orthorhombic Hf3NbC2N2 (space group Cmmm) by r²SCAN -> volume per atom 11.8 A^3/atom
tetragonal Pt4Zn6LiAu (space group I4/mmm) by TM -> N(E) within ~0.4 eV of EF 0.226 states/eV per atom
monoclinic MgRuO4 (space group P2/c) by r2SCAN+rVV10 -> N(E) within ~0.4 eV of EF 0.606 states/eV per atom
tetragonal tantalum phosphide (TaP) (space group I4_1md) by revTPSS -> calculated E_gap 0.00 eV; vs experiment: band gap = 0 eV (metallic, no gap)
monoclinic PdNb2S4Se2 (space group C2/m) by r2SCAN+D3(BJ) -> lattice parameter a 12.14 Å, unit-cell edge length b 3.301 Å, lattice parameter c 9.953 Å, density ρ 5.304 g cm⁻³, average distance from each atom to its closest neighbor 2.425 Å, ∠(a, c) of the conventional cell 114.8 °
Mg4Pd2SnGe (space group P-6m2) by OFR2 -> N(E) within ~0.2 eV of EF 0.238 states/eV per atom
monoclinic Cs2ScInTe4 (space group C2) by LDA -> electron effective mass 0.47 m_e
L10 CrPt (space group P4/mmm) by GGA-PBEsol -> N(E) within ~0.4 eV of EF 0.936 states/eV per atom, max. Γ phonon freq. (computed cell) 311.9 cm-1, highest spin moment of any atom 1.853 μ_B; vs experiment: CrPt (CuAuI type, P4/mmm): ordered moment = 2.24 μB (for Cr, 300 K, atomically ordered)